First-principles data

At the PBE0 level, triclinic Al4Se5S (space group P1, No. 1) shows a volume of 24.7 Å³/atom.

According to HSE06, cubic SrMgGa2 (space group Fm-3m, No. 225) has a volume of 23.8 Å³/atom.

At the r²SCAN+rVV10 level, tetragonal TiNbCu6 (space group P4/mmm, No. 123) shows a volume of 12.7 Å³/atom.

According to LDA, orthorhombic BiGaAlAs3 (space group C2221, No. 20) has a volume of 26.0 Å³/atom.

According to HISS, monoclinic Co2SbAsS2 (space group P21, No. 4) (+3% uniaxial strain along [001]) has a volume of 15.7 Å³/atom.

At the LDA level, tetragonal Y2Hf2GeSi (space group P4mm, No. 99) shows a volume of 21.3 Å³/atom.

At the PBEsol level, ScAlN2 (space group P4/mmm) (at 6 GPa) shows a volume of 9.7 Å³/atom.

According to PBEsol, trigonal Ga3AsSb2 (space group P3m1, No. 156) has a volume of 26.6 Å³/atom.

At the HSE06 level, monoclinic AlIn2Te2S2 (space group Cm, No. 8) shows a volume of 25.4 Å³/atom.

At the r²SCAN+rVV10 level, tetragonal WIr (space group I41/amd, No. 141) shows a volume of 14.9 Å³/atom. In experiments on WIr (Pmma), the volume is 14.78 Å³/atom (diffraction).

At the LDA level, orthorhombic MgCd2S2Te (space group Imm2, No. 44) shows a volume of 26.4 Å³/atom.

According to PBEsol, ScTiMn4 (space group F-43m) has a volume of 12.8 Å³/atom.